Simulation summary

[rSCAN] Ca1 Cu2 Sc1 Ta1 [I4̄m2]: density of states within about 0.2 eV of the Fermi level = 1.268 states/eV per atom
[PET-MAD-S 1.6 (machine-learned potential)] Bi2 Ge1 S1 [I4̄2d]: formation energy = 0.23 eV/atom
[PBEsol] pyrochlore Ca₂Ta₂O₇: volume = 12.8 Å³/atom; vs lab value: volume 12.67 Å³/atom (diffraction)
[r²SCAN+rVV10] Cr1 Ni1 V4 [P4/mmm]: density of states within about 0.2 eV of the Fermi level = 1.174 states/eV per atom
[PBEsol] Al1 Ga3 N4 [I4̄2m], (001) biaxial strain, ε = -1.2%: lowest optical phonon at the zone centre (negative if imaginary) = 199.4 cm⁻¹, mean lattice thermal conductivity at 300 K = 117.2 W/(m K), lattice thermal conductivity across the c axis at 300 K = 117.3 W/(m K), lattice thermal conductivity along the c axis at 300 K = 117.0 W/(m K), mean lattice thermal conductivity at 300 K with a single isotope of each element = 128.3 W/(m K)
[r²SCAN+D3(BJ)] Al3 Pd4 [Immm]: formation energy = -0.75 eV/atom
[HSE06] Na1 S1 Sc1 Se1 [R3m], keeping the ScAgSSe lattice: calculated band gap = 2.74 eV
[LDA] Y2ZnTiO6 [R-3]: formation energy = -3.35 eV/atom
[r2SCAN] C1 Lu8 Si5 [I4̄]: volume = 21.1 Å³/atom
[PBEsol] Al3 Pt2 [R3̄m] (remark: without LO-TO splitting): highest zone-center phonon frequency = 368 cm-1
[PBEsol] Al2 Mo1 Pt1 [P4/mmm]: volume = 14.4 Å³/atom
[r²SCANh] Al1 Ga1 In2 Se1 Te3 [Cm]: calculated band gap = 0.98 eV
[r2SCAN] CaMgSn [P4/nmm] (remark: without LO-TO splitting): highest zone-center phonon frequency = 266 cm-1
[PBEsol] Al1 Mo4 Ti5 [P4/mmm]: volume = 15.5 Å³/atom
[r2SCAN] Au3In [Pmmn], at 6 GPa: density of states within about 0.2 eV of the Fermi level = 0.282 states/eV per atom
[HSE06] Al3 Ga1 In2 P6 [P31m]: calculated smallest direct gap = 2.462 eV